Calculated properties

r2SCAN+SOC gives the (100) surface of LaCuIrGe2 in I-4m2 (4.2 Å film) a N(E) within ~0.2 eV of E$_{F}$ of 0.649 states/eV per atom.
HSE06 hybrid DFT gives a CaNbBi$_{2}$O$_{8}$(010) slab in Cmmm, no. 65 (thickness t = 3.6 Å) a N(E) within ~0.2 eV of E$_{F}$ of 0.475 states/eV per atom.
r2SCAN+rVV10 predicts that a Ca$_{3}$Zn$_{4}$(010) slab in Immm, no. 71 (thickness t = 11.1 Å) has a N(E) within ~0.2 eV of E$_{F}$ of 0.652 states/eV per atom.
r2SCAN+SOC predicts that a WSnS$_{3}$Se(110) slab in Imm2, no. 44 (thickness t = 10.2 Å) has a N(E) within ~0.2 eV of E$_{F}$ of 0.338 states/eV per atom.
HSEsol+SOC predicts that a CaLaPdAu(110) slab in F$\bar{4}$3m, no. 216 (thickness t = 12.7 Å) (remark: doubtful) has a N(E) within ~0.2 eV of E$_{F}$ of 0.594 states/eV per atom.
r2SCAN+SOC gives the (110) surface of Nb3Cr in Fm-3m (9.0 Å film) a N(E) within ~0.2 eV of E$_{F}$ of 1.115 states/eV per atom.
r2SCAN meta-GGA predicts that a MgRuCoSi(110) slab in F$\bar{4}$3m, no. 216 (thickness t = 8.2 Å) has a N(E) within ~0.2 eV of E$_{F}$ of 0.729 states/eV per atom.
TASK gives Co$_{3}$GaAl$_{2}$ in P4/mmm, no. 123 a N(E) within ~0.2 eV of E$_{F}$ of 0.435 states/eV per atom.
DFT-LDA gives the (10-10) surface of C14 Laves phase ScTc2 in P63/mmc (4.5 Å film) a N(E) within ~0.2 eV of E$_{F}$ of 1.396 states/eV per atom.
HSE06 hybrid DFT gives a WRh$_{3}$(100) slab in Pmmn, no. 59 (thickness t = 4.3 Å) a N(E) within ~0.2 eV of E$_{F}$ of 0.768 states/eV per atom.
HSE06 hybrid DFT gives the (101) surface of Rh5Zn4Si in P4/mmm (11.6 Å film) a N(E) within ~0.2 eV of E$_{F}$ of 0.296 states/eV per atom.
r2SCAN meta-GGA predicts that a HfTi$_{2}$MoN$_{4}$(11$\bar{2}$0) slab in P$\bar{3}$m1, no. 164 (thickness t = 7.3 Å) has a N(E) within ~0.2 eV of E$_{F}$ of 0.457 states/eV per atom.
DFT (PBEsol) gives a CoFe$_{2}$Se$_{4}$(010) slab in C2/m, no. 12 (thickness t = 5.2 Å) a N(E) within ~0.2 eV of E$_{F}$ of 0.806 states/eV per atom, a DOS spin polarization near E$_{F}$ of -31.66 % and a maximum local spin moment of 1.911 μB.
TM predicts that the (010) surface of MgNiSi in Pnma (5.9 Å film) has a N(E) within ~0.2 eV of E$_{F}$ of 0.442 states/eV per atom.
r2SCAN meta-GGA gives a Ti$_{2}$ZnSn(100) slab in I4/mmm, no. 139 (thickness t = 4.0 Å) a N(E) within ~0.2 eV of E$_{F}$ of 1.740 states/eV per atom.
r2SCAN meta-GGA gives ZrV$_{3}$C$_{4}$ in R$\bar{3}$m, no. 166 a N(E) within ~0.2 eV of E$_{F}$ of 0.479 states/eV per atom.
DFT-LDA gives the (100) surface of Ca2Pd2Ag in Immm (8.9 Å film) a N(E) within ~0.2 eV of E$_{F}$ of 0.316 states/eV per atom.
DFT (PBEsol) gives LaZn$_{2}$In in Pmma, no. 51 a N(E) within ~0.2 eV of E$_{F}$ of 0.388 states/eV per atom.
r2SCAN meta-GGA predicts that a BaLaTe$_{2}$(11$\bar{2}$0) slab in R$\bar{3}$m, no. 166 (thickness t = 4.6 Å) has a N(E) within ~0.2 eV of E$_{F}$ of 0.931 states/eV per atom.
Experimentally, Ni0.5Pt0.5 (alloy, Fm-3m) has an ordered moment of 0.28 μB (for Ni, magnetic diffuse neutron scattering). HSE06 hybrid DFT gives NiPt in P3m1, no. 156 a N(E) within ~0.2 eV of E$_{F}$ of 0.340 states/eV per atom, a DOS spin polarization near E$_{F}$ of -16.67 % and a maximum local spin moment of 1.350 μB.
rMS-RPBEl predicts that a La$_{2}$PdAs(001) slab in Cmcm, no. 63 (thickness t = 8.7 Å) has a N(E) within ~0.2 eV of E$_{F}$ of 0.809 states/eV per atom.
r2SCAN meta-GGA gives a (001) film of Zr$_{2}$ZnC (≈9-Å-thick layer, indices in the ordered crystal's lattice basis) a N(E) within ~0.2 eV of E$_{F}$ of 0.585 states/eV per atom.
HSE06 hybrid DFT gives a V$_{2}$AlN(11$\bar{2}$0) slab in P6$_{3}$/mmc, no. 194 (thickness t = 4.3 Å) a N(E) within ~0.2 eV of E$_{F}$ of 0.143 states/eV per atom.
HISS gives a (100) film of Ta$_{4}$W (around 7 Å thick, {210} surface in the parent cubic setting, substitutional Mo on the outermost Ta sites) a N(E) within ~0.2 eV of E$_{F}$ of 0.601 states/eV per atom.